[r2SCAN meta-GGA] Mn2Au10AlIn (I4/mmm), no spin: volume per atom = 18 A^3/atom
[r2SCAN meta-GGA] AgBi3S5 (C2/m), (100) biaxial strain, ε = +3%: volume per atom = 26 A^3/atom [experiment: unstrained AgBi3S5 (C2/m): volume = 24.46 Å³/atom (diffraction)]